Computed values

Formula & Symmetry & Case & Theory & Remark & Result & lab value \\
\hline
GeSe & - & two-dimensional crystal, +2% uniaxial strain in its plane, at right angles to a shortest lattice vector, other dimensions held & GGA-PBEsol & - & energy relative to the unstrained cell 1.214 meV/atom; uniaxial stress, positive in tension 0.600 N/m & - \\
MoCrN (molybdenum chromium nitride) & P4/nmm & - & MACE-MPA-0 (machine-learned potential) & - & bulk modulus 271 GPa & - \\
Sc2InN3 & C2/m & +1.6% biaxial strain in the (001) plane & PET-MAD-S 1.6 (machine-learned potential) & - & volume 12.0 Å³/atom & - \\
4H-ZnS & P63mc & +1.6% biaxial strain in the (10-10) plane & Stillinger-Weber (force field) & - & volume 20.0 Å³/atom & unstrained ZnS (4-layer polytype, P63mc): volume = 19.81 Å³/atom (diffraction) \\
ordered CuGa0.5Al0.5O2 & P-3m1 & +2% biaxial strain in the (0001) plane & r²SCAN & - & energy relative to the unstrained cell 8.351 meV/atom; mean in-plane stress, positive in tension 6.195 GPa & - \\
wurtzite AlAs & - & - & GGA-PBEsol & - & volume 22.9 Å³/atom & AlAs (F-43m): volume = 22.67 Å³/atom (diffraction) \\
MnBi2Te4 & R-3m & +4.5% uniaxial strain along [11-20], other dimensions held & PBE+D3(BJ) & not the ground state & largest spin moment on one atom 4.276 μB; energy relative to the unstrained cell 12.74 meV/atom; uniaxial stress, positive in tension 2.812 GPa & unstrained MnBi2Te4 (R-3m): ordered moment = 4.04 μB (for Mn, 10 K, neutron powder diffraction) \\
Sr3Al3Si2TaO14 & P321 & - & SevenNet-l3i5+D3(BJ) (machine-learned potential) & without LO-TO splitting & highest zone-center phonon frequency 968 cm-1 & - \\